Calculated properties

Calculations on Ti3GaN2 (P63/mmc) (at 10 GPa) with HISS yield a V/N of 11.0 Å^3/atom.
Calculations on C₁₈H₁₂Br₄ (P1̄, triclinic) (at 6 GPa) with r2SCAN+D3(BJ) yield a V/N of 9.8 Å^3/atom.
Calculations on C15 ZrZn₂ (Fd3̄m, cubic) with mBEEF yield a V/N of 16.6 Å^3/atom. Experiment gives it a volume of 16.86 Å³/atom (diffraction).
Calculations on Ni2Pd4Ge3 (Amm2) (+2% biaxial strain in the (001) plane) with r2SCAN meta-GGA yield a V/N of 14.3 Å^3/atom.
With PET-OMAD-S (machine-learned potential), we obtain for Mg₅Pd₄Pt intermetallic (P4/mmm, tetragonal) a V/N of 15.5 Å^3/atom.
Calculations on AlGaN₂ (aluminum gallium nitride) (P3m1, trigonal) with HSE06 hybrid DFT yield a V/N of 10.9 Å^3/atom.
Calculations on SrCu₂Se₄ (strontium copper selenide) (I4₁/a, tetragonal) with r2SCAN meta-GGA yield a V/N of 24.5 Å^3/atom.
With MACE-MPA-0 (machine-learned potential), we obtain for Cu₂MgCl₄ (copper magnesium chloride) (I4̄2m, tetragonal) a V/N of 24.2 Å^3/atom.
Calculations on In₆AlSb₇ (indium aluminum antimonide) (R3m, rhombohedral) with SevenNet-0 (machine-learned potential) yield a V/N of 35.6 Å^3/atom.
With SevenNet-l3i5 (machine-learned potential), we obtain for Nb₃Co₂RuSi₃ (niobium cobalt ruthenium silicide) (P3m1, trigonal) a V/N of 15.8 Å^3/atom.
With MACE-MPA-0 (machine-learned potential), we obtain for 6H-ZnS a V/N of 20.2 Å^3/atom. In experiments on ZnS (8-layer polytype, P63mc), the volume is 19.71 Å³/atom (diffraction).
Calculations on Zr₆GeBi₂ (P6̄2c, hexagonal) with r2SCAN meta-GGA yield a V/N of 22.8 Å^3/atom.
With PET-OMat-S (machine-learned potential), we obtain for AlB3P4 (R3m) a V/N of 13.7 Å^3/atom.
Calculations on PdIr₆Sn₄ intermetallic (P3m1, trigonal) with PET-OMat-S (machine-learned potential) yield a V/N of 17.7 Å^3/atom.
Calculations on Ni₅Cu₇ intermetallic (Cmmm, orthorhombic) with DFT (PBEsol) yield a V/N of 10.9 Å^3/atom.
With rev-vdW-DF2, we obtain for B2Br3I3 (Pm) (at 4 GPa) a V/N of 26.9 Å^3/atom.